According to PBEsol, Co3Si (space group P6_3/mmc, No. 194) has a lattice constant a of 4.919 Å, a lattice constant c of 3.930 Å, a density of 8.264 g/cm³, a mean distance to the nearest neighbour of 2.418 Å and a shortest distance between two atoms of 2.418 Å. As measured, it has a = 4.98, c = 4.07 Å (powder).
At the MACE-MPA-0 (machine-learned potential) level, a neutral O vacancy (next to 2 Al, 1 Ga and 1 In) in InGa2AlO6 (space group Cm, No. 8) (relative to the pure elements, supercell of 30 atoms) shows a formation energy of 4.8 eV.
At the rev-vdW-DF2 level, a Sn atom occupying a Bi lattice site in GeBiSbSe4 (space group R3m, No. 160) (1 in every 4 substituted) shows a lattice constant a of 4.034 Å, a lattice constant c of 39.24 Å, a mean distance from the doped site to its 6 nearest neighbours of 2.968 Å and a change in volume per atom of -1.073 %.
At the r2SCAN level, a (100)-oriented MnFe5 surface (space group P2/m, No. 10) (slab thickness = 4.8 Å) (remark: doubtful) shows a net magnetic moment of 2.0 μB/atom.
At the PBEsol level, a neutral Zr vacancy (next to 3 C and 3 N) in Zr2CN (space group P-3m1) (36-atom cell) shows a density of states within about 0.4 eV of the Fermi level of 0.256 states/eV per atom.
At the LDA level, a sheet of MoO2Br2 shows an ionization energy of 6.7 eV.
According to r2SCAN, a neutral P vacancy (site 1 of 4) in Ga3P2As (space group P1, No. 1) (relative to the pure elements, supercell of 24 atoms) (remark: doubtful: it includes the strain energy of another functional's geometry) has a formation energy of 3.3 eV.
At the PBE+D3 level, Ga3Se2S (space group Cm) shows a theoretical widest gap near the Fermi level of 1.055 eV and a theoretical gap between filled and empty levels of 1.055 eV.
At the PW91 level, PtTe (space group R-3m) (under +1% of biaxial strain in the (0001) plane) shows a density of states within about 0.4 eV of the Fermi level of 0.453 states/eV per atom.
At the HSE06@PBE level, Al4Se3S (space group P3m1, No. 156) shows a theoretical widest gap near the Fermi level of 1.829 eV and a theoretical gap between filled and empty levels of 1.829 eV.
According to LDA, a (010)-oriented Cd5HgS6 surface (space group Cm, No. 8) (slab thickness = 18.9 Å) has an ionization energy of 5.9 eV.
According to LDA, a nanosheet of VSnSe4 (space group C2/m, No. 12) (number of layers: 2) (remark: doubtful) has a work function of 5.7 eV.